Calculated properties

ScCoB4 (space group Pbam)
functional: r2SCAN meta-GGA
net moment: 0.00 μB/atom

YFe2IrB2 (space group R-3m)
functional: r2SCAN meta-GGA
energy of formation: -0.45 eV/atom

LaGa2P3 (space group Pmc2_1)
functional: r2SCAN+rVV10
energy of formation: -0.85 eV/atom

PtTiTe4 (space group P2/m)
functional: r2SCAN meta-GGA
density: 7.20 g/cm³
cohesive energy: 3.78 eV/atom
states at Fermi level: 0.437 per eV per atom

Li2VMo3N6 (space group P6_322)
functional: r2SCAN meta-GGA
largest atomic moment: 0.91 μB
magnetisation: 0.11 T
size of the spin polarisation at Fermi level: 86 %
lead of parallel spins over the best other order: 8 meV per magnetic atom

Co2Rh (space group Fd-3m)
functional: r2SCAN meta-GGA
density: 10.17 g/cm³
energy above competing phases: -14 meV/atom
cohesive energy: 5.00 eV/atom
states at Fermi level: 0.62 per eV per atom

TiMn3RuP4 (space group Cmcm)
functional: r2SCAN+rVV10
volume: 13.5 Å³/atom

BeF2 (space group I4_1/a)
functional: r2SCAN0
calculated band gap: 11.69 eV

Cr5Co7Ga4 (space group P-43m)
functional: r2SCAN meta-GGA
shear modulus: 88 GPa
Young's modulus: 229 GPa

WGa9 (space group Cmme)
functional: r2SCAN meta-GGA
calculated band gap: 0.00 eV

LaScC2 (space group Pm)
functional: r2SCAN+rVV10
volume: 17.6 Å³/atom

Mg5Te4S (space group I-4m2)
functional: derived from diffusion Monte Carlo on cohesion (with LDA's fixed nodes) and from the RPA on formation and cohesion (on r2SCAN's orbitals)
shortfall of the RPA's cohesive energy: 0.21 eV per atom

TaMnFe2OsGe (space group Cmc2_1), (010)-oriented surface
functional: r2SCAN+rVV10
work function: 4.43 eV

CuMgNiCoSe4 (space group P21/m)
functional: r2SCAN+rVV10
remark: the magnetic order is undecided
net moment: 0.05 μB/atom

Al3C2 (space group R-3m), spin-restricted
functional: r2SCAN meta-GGA
density: 2.89 g/cm³
cohesive energy: 5.37 eV/atom
states at Fermi level: 0.031 per eV per atom

Mg2HgCdTe4 (space group R3m)
functional: HSE06 hybrid DFT
calculated band gap: 1.30 eV

Nb3WC4 (space group R-3m)
functional: r2SCAN meta-GGA
shear modulus: 189 GPa
Young's modulus: 474 GPa

Ni2GaAl3As2 (space group P3m1), spin-restricted
functional: r2SCAN meta-GGA
volume: 17.9 Å³/atom

Ba2CuZrN3 (space group P-1)
functional: r2SCAN meta-GGA
volume: 20.3 Å³/atom

NiAl3SiN5 (space group P222_1)
functional: r2SCAN meta-GGA
volume: 10.2 Å³/atom

B6As (space group Cmce)
functional: HSE06 hybrid DFT
calculated band gap: 3.73 eV
measured: B6As (R-3m): band gap 3.47 eV (0 K, photoluminescence at 8-294 K)

Ac3MgAgAs4 (space group R3m)
functional: HSE06 hybrid DFT
calculated band gap: 0.48 eV

ThVO3 (space group Pnma), transition: Néel
functional: HSE06 fit to orders, Monte Carlo
Néel temperature by the fit to orders in HSE06: 121 K

Ca2NiCoN2 (space group P42/mnm)
functional: r2SCAN meta-GGA
density: 4.25 g/cm³
energy above competing phases: 9 meV/atom
cohesive energy: 4.58 eV/atom
states at Fermi level: 0.23 per eV per atom